H3PO4 in P2_1/c, no. 14 by HSE06 -> calculated direct gap E_g^dir 7.87 eV
chalcopyrite ZnSnAs2 by HSE06, corrected for spin-orbit coupling -> calculated direct gap E_g^dir 0.56 eV [experiment: band gap 0.75 eV]
orthorhombic ZnGeN2 in Pna21, on the r2SCAN structure by G0W0 from r2SCAN -> calculated direct gap E_g^dir 3.47 eV [experiment: band gap 3.4 eV (direct)]
K2ReH9 in P-62m, no. 189, r2SCAN-optimized structure by G0W0 from r2SCAN -> calculated direct gap E_g^dir 8.04 eV
alpha-GeSe in Pnma, on the r2SCAN+rVV10 structure by mBJ -> calculated direct gap E_g^dir 1.16 eV [experiment: smallest direct gap 1.15 eV (single crystal, room-temperature absorption)]
rock-salt SrTe, based on the r²SCAN-rVV10 crystal structure by G0W0 from r2SCAN -> calculated direct gap E_g^dir 4.08 eV [experiment: smallest direct gap 3.6 eV (optical spectroscopy)]
Pd(IO3)2 in Pbca, on the r2SCAN+rVV10 structure by DD-r2SCANH with spin-orbit coupling -> calculated direct gap E_g^dir 3.41 eV
SrSn2Se4 in Fdd2, no. 43, based on the r²SCAN-rVV10 crystal structure by LC-ωPBE (remark: it relaxed far from the starting structure) -> calculated direct gap E_g^dir 6.13 eV
hexagonal La2O2S by MS2 -> calculated direct gap E_g^dir 3.48 eV
willemite (Zn2SiO4) by r2SCANh -> calculated direct gap E_g^dir 4.48 eV [experiment: band gap 5.4 eV (willemite)]
zinc-blende BP in F-43m, no. 216 by PBE -> calculated direct gap E_g^dir 3.40 eV [experiment: BP (F-43m): smallest direct gap 4.25 eV (film, photo- and electroreflectance)]
Ba2YInTe5 in Cmc21, on the r2SCAN+rVV10 structure by G0W0 from HSE06 -> calculated direct gap E_g^dir 1.90 eV [experiment: band gap 1.36 eV (powder, diffuse reflectance)]